Simulation summary

Calculations on C10H11BrN4 (P-1) with r2SCAN+rVV10 yield an energy above hull of 274 meV/atom, a cohesive energy of 4.75 eV/atom and a density of 1.69 g/cm³. With r²SCAN, we obtain for K2NiP2 (Cmcm) a distance to the next valence band of 0.68 eV. Calculations on BaPt2In (R-3m) with r²SCAN yield an interband ε2 (3 eV) of 8.6 and an interband ε2 (5 eV) of 4.4. Calculations on Ba2Co2P2N (C2/m) with r²SCAN yield an electrons per atom (filled shells, N 2p) of 4.3 and a band centre from the Fermi level (filled shells, N 2p) of -4.21 eV. Calculations on Rb3VO3Se (P21/m) with r²SCAN yield an electron density of states mass of 6.4 m_e, an effective density of conduction states at 300 K of 4.1e+20 per cm³, a distance to the next conduction band of 0.00 eV, a hole mass of 12 m_e, a hole density of states mass of 10 m_e and an effective density of valence states at 300 K of 8.2e+20 per cm³. With r2SCAN+rVV10, we obtain for Tl3PuSb2Te6 (C2/m) a field gradient Vzz (Sb) of -3.01 ×10²¹ V/m², a field gradient's asymmetry (Sb) of 0.25, a quadrupole coupling size (Sb) of 39.5 MHz and a highest NQR line (Sb) of 11.7 MHz. In experiments on Sr2V2O7 (P-1), the band gap is 2.97 eV (powder, UV-visible absorption edge). Calculations on strontium pyrovanadate (C2/m) with HSE06 yield a theoretical least direct gap of 5.08 eV and a theoretical band gap with spin-orbit coupling of 4.90 eV. With r²SCAN, we obtain for YPtGa3 (I4mm) an absorption of a small sphere in water (400 to 700 nm) of 16 μm²/μm³ and an absorption of a small sphere in water (700 to 1350 nm) of 5.1 μm²/μm³.